DFT results

| crystal | space group | system | functional | remark | result | observed |
|---|---|---|---|---|---|---|
| HfWVC2 | R3m | - | r2SCAN | - | bulk modulus 250 GPa | - |
| B1 BaTe | - | - | PBEsol | - | shear modulus (Hill average) 17.80 GPa; Young's modulus (Hill average) 45.07 GPa; elastic constant C11 78.29 GPa; elastic constant C12 8.99 GPa; elastic constant C44 11.01 GPa | - |
| ZnO | F-43m | at 6 GPa | PBEsol | - | volume 11.3 Å³ per atom | ZnO (P63mc) at ambient pressure: volume 11.80 Å³/atom (diffraction) |
| Zn2SeTe | P-4m2 | at 4 GPa | LAK | - | calculated smallest direct gap 2.003 eV | ZnSe0.5Te0.5 (alloy, F-43m) at ambient pressure: band gap 2.12 eV |
| PtCoO2 delafossite | - | - | PBE | doubtful | density of states within about 0.2 eV of the Fermi level 0.158 states/eV per atom; mean Fermi velocity 6.498 10⁵ m/s | - |
| TiTaC | R3m | - | PBEsol | - | energy of formation -0.64 eV per atom | - |
| TaW2CN2 | P-6m2 | - | PBEsol | - | bulk modulus 394 GPa | - |
| MgGeN2 | R-3m | +3% biaxial strain in the (0001) plane, other dimensions held | PW91 | - | mean electron mass 0.40 electron masses | - |
| antifluorite K2Te | - | +2% uniaxial strain along [001], other dimensions held | r2SCAN | - | calculated band gap 2.52 eV | - |
| ordered AlAs0.5Sb0.5 | P-4m2 | +1.2% uniaxial strain along [001] | PBEsol | - | lattice constant a 4.173 Å; lattice constant c 5.997 Å; density 3.985 g/cm³; mean distance to the nearest neighbour 2.538 Å; shortest distance from As to its first shell of neighbours 2.504 Å; longest distance from As to its first shell of neighbours 2.504 Å | - |
| cubic CdS | F-43m | -0.75% biaxial strain in the (111) plane | PBEsol | - | calculated smallest direct gap 0.967 eV | unstrained CdS (sphalerite, F-43m): band gap 2.42 eV (298 K) |
| brizziite (NaSbO3) | - | - | PBEsol | - | elastic constant C33 88.36 GPa; elastic constant C44 21.10 GPa; Poisson's ratio (Hill average) 0.294; longitudinal speed of sound in a polycrystal 5.133 km/s; transverse speed of sound in a polycrystal 2.774 km/s; elastic Debye temperature 390.3 K | - |
| Cd2BeSe3 | I-4m2 | - | mBJ | - | mean electron mass 0.20 electron masses | - |
| Cu2SiO3 | Cmc21 | - | PET-OMAD-S (machine-learned potential) | - | volume 11.8 Å³ per atom | - |
| BeSO4 | I-4 | -1% biaxial strain in the (001) plane | PBEsol | - | elastic constant C33 98.41 GPa; elastic constant C44 35.81 GPa; energy relative to the unstrained cell 0.528 meV/atom; mean in-plane stress, positive in tension -0.463 GPa; Poisson's ratio (Hill average) 0.123; longitudinal speed of sound in a polycrystal 5.627 km/s | - |
| MoB | P-6m2 | on the lattice of MoC | PBEsol | doubtful | resistivity at 300 K 27.6 μΩ cm | unstrained MoB (β, rhombic, Cmcm): resistivity 25 μΩ cm |
| ordered CuI0.25Cl0.75 | P-43m | - | PBE | - | volume 22.0 Å³ per atom | - |
| Hf2TiC3 | P-3m1 | - | PET-MAD-S 1.6 (machine-learned potential) | - | volume 11.8 Å³ per atom | - |
| ZnPt | P-6m2 | on the lattice of LiPt | PW91 | - | resistivity times mean free path, ρλ (in the basal plane) 7.129 10⁻¹⁶ Ω m²; resistivity times mean free path, ρλ (along c) 6.562 10⁻¹⁶ Ω m² | - |
| Ta2VN3 | P-6m2 | - | PBEsol | - | elastic constant C44 248.1 GPa; Poisson's ratio (Hill average) 0.210; longitudinal speed of sound in a polycrystal 7.392 km/s; transverse speed of sound in a polycrystal 4.478 km/s; elastic Debye temperature 685.1 K | - |
| Cu | Fm-3m | - | r2SCAN | - | volume 11.4 Å³ per atom | volume 11.49 Å³/atom (180 K, diffraction) |
| zinc blende Si0.5Ge0.5 | - | +1% biaxial strain in the (001) plane | PBEsol | - | hole mass (harmonic mean over directions) 0.136 m_e; shear modulus (Hill average) 56.62 GPa; Young's modulus (Hill average) 136.3 GPa; energy relative to the unstrained cell 1.936 meV/atom; mean in-plane stress, positive in tension 1.488 GPa | - |
| AlB2-type HfB2 | - | at 2.5 GPa | PBE | - | density of states within about 0.2 eV of the Fermi level 0.099 states/eV per atom; Drude plasma energy (mean over directions) 4.750 eV; Drude plasma energy (in the basal plane) 4.819 eV; Drude plasma energy (along c) 4.608 eV; resistivity times mean free path, ρλ (mean over directions) 21.43 10⁻¹⁶ Ω m²; resistivity times mean free path, ρλ (in the basal plane) 20.88 10⁻¹⁶ Ω m² | - |
| antifluorite Mg2Sn | - | +3% biaxial strain in the (001) plane, other dimensions held | WC+SOC | - | density of states within about 0.2 eV of the Fermi level 0.105 states/eV per atom | - |